Benchmark for GdAuSn (P63mc)

Lattice constant c
- experiment: 7.43 Å (powder X-ray diffraction)
- calculated, DFT-PBEsol: 7.386 Å

Lattice constant a
- experiment: 4.66 Å (powder X-ray diffraction)
- experiment: 4.657 Å (polycrystal, 295 K, powder X-ray diffraction)
- calculated, DFT-PBEsol: 4.663 Å